First-principles data

compound & space group & system & theory & remark & result & lab value \\
\hline
Ti₂VPd & Ama2, #40 & - & HSE12s & - & electronic DOS in a window of about ±0.4 eV centered on the Fermi energy 0.691 states/eV per atom & - \\
Sn₂PtS₃Se₃ & P3m1, #156 & Sb(Sn) defect (site 2 of 2), 1 out of 8 & HSE06+D3(BJ) & - & calculated E_gap (HOMO-LUMO) 0.000 eV & - \\
monoclinic aluminium niobate & - & Fe(Al) defect, 25% Fe-doped & HSE & - & calculated widest DOS gap near the Fermi level EF 3.842 eV; calculated E_gap (HOMO-LUMO) 3.842 eV; total spin magnetic moment of the cell 5 μB; maximum site-projected spin moment 4.125 μB & - \\
MgZr₂Au₃ & P4/mmm, #123 & (101) surface, 11.9 Å slab & vdW-DF3-opt2 & - & vacuum work function 4.23 eV & - \\
Ga₂Al₃N₅ & C2/m, #12 & C(N) defect (site 2 of 3), 1 out of 20 & MGGAC & - & calculated widest DOS gap near the Fermi level EF 3.127 eV; calculated E_gap (HOMO-LUMO) 0.000 eV & Al0.6Ga0.4N (alloy, wurtzite, P63mc): band gap = 4.72 eV (film, 295 K, optical transmission) \\
NbVO₅ & P4/nmm, #129 & (100) surface, 13.5 Å slab & HSE & - & calculated minimum direct band gap 3.456 eV & - \\
diarsenic trioxide (As₂O₃) & C2, #5 & freestanding sheet, 1-layer-thick film & DFT-LDA & - & mh* (harmonic average over directions) 1.171 m_0 & - \\
Zr3TaSe8 & - & neutral Se vacancy (site 1 of 4) in a sheet, 36-atom cell, from the pure elements & HSE & doubtful: it includes the strain energy of another functional's geometry & energy of formation 2.51 eV & - \\
Sc₄CN & C2/m, #12 & - & GGA-PBEsol & - & V/N 16.3 Å³ per atom & - \\
BaRhIrSn₂ & P4/nmm, #129 & (100) surface, 6.9 Å slab & r²SCAN & - & vacuum work function 3.55 eV & - \\
V₂W₃N₅ & P6̄m2, #187 & Va(V)⁰ defect, 40-atom supercell, referenced to the pure elements & WC & doubtful: it includes the strain energy of another functional's geometry & energy of formation 3.58 eV & - \\
SrSn₅Te₆ & C2/m, #12 & Ga(Sn) defect (site 3 of 3), 1 out of 15 & r²SCAN & doubtful: the cells may differ in a second way, such as a distortion that only some of them made, so their differences needn't come from the stated change & unit-cell parameter a 7.942 angstrom; unit-cell parameter b 13.56 angstrom; unit-cell edge length c 7.887 angstrom; relative change in mean atomic volume -0.661 % & - \\
YScZnIn & F4̄3m, #216 & (110) surface, 7.5 Å slab & HSE12s & - & vacuum work function 3.88 eV & - \\
SiO2 & Pmma & F substituting for O (site 2 of 4), 1 in 24 & HSE & - & total spin magnetic moment of the cell 1 μB & - \\
LaRhGa₃ & I4mm, #107 & (100) surface, 8.6 Å slab & SCAN+rVV10 & doubtful: it includes the strain energy of another functional's geometry & surface energy σ 1.36 J/m2 & - \\
CsMgZn3As3 & Pmm2 & - & mBJ & - & average electron effective mass 0.27 m_0 & - \\